DFT results

formula; space group; system; theory; remark; result; lab value
MnSbS2Cl; Pnma; (010) surface, 5.7 Å film; DFT-r2SCAN; not the ground state; IP 5.08 eV; -
Co4BC; Fdd2; -; DFT-r2SCAN; -; volume per atom 9.0 Å³ per atom; -
ordered Mg0.5Zn0.5S; Pmn2_1; -; DFT-HSE06; -; "a-axis lattice constant 3.924 Å; length of lattice vector b 6.829 Å; length of lattice vector c 6.362 Å; ρ 2.996 g/cm3; average nearest-neighbor distance ⟨dNN⟩ 2.374 Å; shortest nearest-neighbor distance 2.351 Å"; -
YTi2Co2; I4/mmm; -; DFT-HSE06; -; theoretical electronic band gap 0.00 eV; -
Cs5AgBr4; I4/mmm; K-for-Cs substitution (next to 6 Br), 20% K; MS1; -; "theoretical largest energy gap near the Fermi level 1.900 eV; theoretical energy of the lowest unoccupied state relative to the highest occupied state 1.900 eV"; -
ZrTa3C4; Pmmm; Ti-for-Zr substitution, 1 in 4; mBEEF; doubtful: it includes the strain energy of another functional's geometry; substitution energy E_sub -0.10 eV; -
ordered TaW0.5Mo0.5; P4/mmm; -; DFT-r2SCAN; -; "a-axis lattice constant 3.223 Å; length of lattice vector c 6.455 Å; ρ 15.89 g/cm3; average nearest-neighbor distance ⟨dNN⟩ 2.790 Å; shortest nearest-neighbor distance 2.788 Å"; -
Mg2Ni3As; P6_3/mmc; -; HSEsol; -; average DOS within approximately ±0.4 eV of the Fermi level 0.363 states/eV per atom; -
Pd4Pt2Ge3; Amm2; -; PET-OMat-S (machine-learned potential); doubtful: the cell and its end members may not have kept one structure; energy of mixing ΔE_mix (reference states: Pt2Ge and Pd2Ge, both in space group P-62m) -33.68 meV atom⁻¹; -
(111) Nb2Ru6B surface; Fm-3m; 4.5 Å film; DFT-PBEsol; -; average DOS within approximately ±0.2 eV of the Fermi level 1.415 states/eV per atom; -
Rb2PoCl6; I4/m; (101) surface, 17.9 Å film; DFT-PBEsol; -; IP 6.70 eV; -
ordered NiTe0.5Se1.5; R-3m; -; r²SCAN+rVV10; -; average DOS within approximately ±0.4 eV of the Fermi level 0.497 states/eV per atom; -
monoclinic gadolinium sesquioxide; C2/m; -; DFT-r2SCAN; -; "theoretical largest energy gap near the Fermi level 3.960 eV; theoretical energy of the lowest unoccupied state relative to the highest occupied state 3.960 eV"; optical gap = 5.1 eV (roughly, at an unstated temperature, by electron energy-loss spectroscopy, on a thinned polycrystal)
Zr12C6AsP2Se3; P-62m; -; DFT-PBEsol; -; "average DOS within approximately ±0.4 eV of the Fermi level 0.383 states/eV per atom; energy of mixing ΔE_mix (reference states: Zr4C2PSe and Zr4C2AsSe, both in space group P-6m2) 2.741 meV atom⁻¹"; -
Mg14YSn; Amm2; neutral Mg vacancy (site 4 of 7), 32-atom cell, from the pure elements; PET-MAD-S 1.6 (machine-learned potential); -; ΔEf 1.02 eV; -
SrMnF5; C2/c; Br substituting for F (site 1 of 3), 1 in 20; DFT-r2SCAN; not the ground state; "a-axis lattice constant 9.443 Å; length of lattice vector b 6.513 Å; length of lattice vector c 8.756 Å; average distance from the dopant site to its 2 nearest neighbors 2.690 Å; change in cell volume per atom 5.609 %"; -
chalcopyrite copper indium ditelluride; -; Cr-for-In substitution, 1 in 8; DFT-r2SCAN; -; "cell spin magnetic moment 3.082 μ_B; highest spin moment of any atom 3.727 μ_B"; -
BaIr2Sn2; I4/mmm; -; DFT-r2SCAN; -; ΔHf -0.48 eV/atom; -
BaAlGeF; P4/nmm; neutral interstitial Cu, 32-atom cell, from the pure elements; SCAN+rVV10; doubtful: it includes the strain energy of another functional's geometry; ΔEf 1.36 eV; -
W3Ti5Si8; Pmm2; neutral Si vacancy (site 2 of 4), 32-atom cell; DFT-r2SCAN; -; "average nearest-neighbor outward relaxation at the defect site 0.006 Å; largest displacement of a host atom 0.276 Å"; -
Co2Ni2InSb; P-6m2; neutral antisite In on the Co sublattice, 36-atom cell, from the pure elements; DFT-r2SCAN; "not the ground state; doubtful"; ΔEf 0.46 eV; -
Zr3Ti4As4; Immm; Ge substituting for As (8-fold site), 8.33% Ge; r²SCAN+D3(BJ)-ATM+SOC; -; average DOS within approximately ±0.4 eV of the Fermi level 0.626 states/eV per atom; -
V3MoMn4; Pmmm; -; DFT-PBEsol; -; average DOS within approximately ±0.4 eV of the Fermi level 0.802 states/eV per atom; -
(11-20) ScPbIO6 surface; P312; 5.4 Å film; DFT-r2SCAN; -; theoretical Eg^dir 2.751 eV; -